compound, symmetry, case, method, remark, result, experiment
trigonal HfSeTe, No. 156, -, PBE+D3(BJ), -, DOS near E_F (about ±0.2 eV) 0.235 states/eV per atom, -
cubic CoTi intermetallic, No. 221, -, SCAN, not the ground state; doubtful, net spin moment 0.45 μB per atom, -
EuSrHfZrO6, F-43m, -, PET-OMat-S (machine-learned potential), -, volume 14.3 A^3/atom, -
LuTaO4, P-4m2, -, DFT-r2SCAN, -, volume 11.1 A^3/atom, LuTaO4 (P2/c): volume = 11.92 Å³/atom (diffraction)
orthorhombic Au2Cl3Cs2I3, No. 42, -3.6% uniaxial strain parallel to [001], DFT-PBE, -, largest Au–ligand distance in the first coordination shell 2.706 Å; mean transverse strain ε_trans 0.734 %, -
cubic Ni3Ag intermetallic, No. 225, -, PET-OMat-S (machine-learned potential), without LO-TO splitting, highest Γ-point phonon frequency 233 1/cm, -
Li2AuSb, F-43m, on the lattice of Li2AgSb, DFT-r2SCAN, -, DOS near E_F (about ±0.2 eV) 0.050 states/eV per atom, -
monoclinic yttrium tantalum selenide (YTaSe4), No. 15, -, DFT-r2SCAN, -, mean first-shell distance at the Se site 2.526 Å, -
trigonal Bi4GeTe7, No. 164, (0001) plane strained biaxially by -3%, DFT-r2SCAN, -, calculated E_g (direct) 0.841 eV, "unstrained Bi4GeTe7 (P-3m1): band gap = 0.21 eV (powder, temperature dependence of resistivity in the intrinsic region)"
tetragonal bismuth oxyselenide (Bi2O2Se), No. 139, "under uniaxial strain of +1.5% in the [001] direction, other dimensions fixed", DFT-PBE, without LO-TO splitting, highest Γ-point phonon frequency 414 1/cm, -
CoAl, P213, -, DFT-PBE, -, volume 12.1 A^3/atom, -
rhombohedral potassium lanthanum oxide (KLaO2), No. 166, -, DFT (LDA), -, lattice parameter along the a axis 3.663 Å; cell length c 18.14 Å; ρ_calc 4.965 g/cc; mean nearest-neighbour (NN) spacing 2.517 Å; minimum first-shell coordination distance d_min of K 2.807 Å; largest K–ligand distance in the first coordination shell 2.807 Å, "a = 3.7, c = 18.71 Å (α-NaFeO2 type, X-ray powder diffraction), density = 4.68 g/cm³ (α-NaFeO2 type, powder, directly measured, not X-ray density)"
β-palladium hydride, -, -, WC, -, DOS near E_F (about ±0.2 eV) 0.235 states/eV per atom; average band velocity magnitude at E_F 7.700 10⁵ m/s, -
monoclinic B2GaN2Sb, No. 8, -, optB86b-vdW, -, DOS near E_F (about ±0.2 eV) 0.284 states/eV per atom, -
Sn2Si6C7Ge, P3m1, +0.8% biaxial strain in the (0001) plane, DFT-PBE, -, volume 13.2 A^3/atom, -
hexagonal CdN2Si, No. 187, at the lattice parameters of ZnSiN2, DFT-PBE, -, DOS near E_F (about ±0.2 eV) 0.413 states/eV per atom; average band velocity magnitude at E_F 3.916 10⁵ m/s, -
PaOBr3, C2/m, +3.6% shear strain between [100] and [010], DFT-HSE06, -, calculated band-gap energy 3.14 eV, -
hexagonal Co3Ge2Hf3Si, No. 189, at the lattice parameters of Ti3Co3Ge2Si, DFT-r2SCAN, -, calculated band-gap energy 0.00 eV, -
rhombohedral lithium niobium bismuth oxide (Li2NbBiO6), No. 146, (0001) plane strained biaxially by -1%, DFT-PBEsol, -, strain-induced change in total energy 2.097 meV per atom; average in-plane stress (σ_xx + σ_yy)/2 (tensile > 0) -2.447 GPa, -
cubic Au3Sn intermetallic, No. 221, -, DFT-PBEsol, -, Poisson's ratio (Voigt–Reuss–Hill average) 0.478; isotropic aggregate V_P 2.920 km/s, -
zinc-blende copper(I) chloride, -, -1% uniaxial strain parallel to [001], RPBE, -, frequency of the lowest Γ-point optical mode (negative values denote imaginary frequencies) 101.5 1/cm, -
W3S4Se2, -, "sheet, +1.2% biaxial strain in its plane", GFN1-xTB (tight binding), -, strain-induced change in total energy 3.534 meV per atom; avg. in-plane σ_2D (tension > 0) 1.527 N/m, -
zinc-blende ZnSe, F-43m, -, SCAN, -, volume 22.5 A^3/atom, volume = 22.76 Å³/atom (diffraction)
In5GaP6, P-4m2, +2% uniaxial strain along [001], DFT-PBEsol, -, "strain-induced change in total energy 1.743 meV per atom; σ (uniaxial, tension positive) 1.262 GPa", -
monoclinic magnesium cadmium zinc oxide (MgCd3Zn2O6), No. 8, (001) plane strained biaxially by +1.6%, SevenNet-l3i5 (machine-learned potential), -, volume 14.6 A^3/atom, -
tetragonal Cd7Sn intermetallic, No. 123, under +3% shear between [001] and [100], DFT-r2SCAN, -, DOS near E_F (about ±0.2 eV) 0.348 states/eV per atom; σ_shear -0.361 GPa, -
CrPtS4, P2/m, -, DFT-HSE06, -, net spin moment 0.45 μB per atom, -
monoclinic Ag2AuSn intermetallic, No. 6, -, DFT-PBEsol, -, average Au-site bond length (12 nearest neighbors) 2.958 Å, -
ScPb2NbO6, Amm2, -, RPBE, doubtful, CBM effective mass 1.62 m₀, -
tetragonal CdLi2Se4Si, No. 82, -, PBE+D4, -, ΔE_f -0.79 eV atom⁻¹, -
cubic lanthanum bismuth antimonide (La4BiSb3), No. 221, -, PBE+D3(BJ), -, ΔE_f -1.23 eV atom⁻¹, -
chalcopyrite cadmium silicon arsenide, -, -, DFT-PBEsol, -, frequency of the lowest Γ-point optical mode (negative values denote imaginary frequencies) 44.87 1/cm, -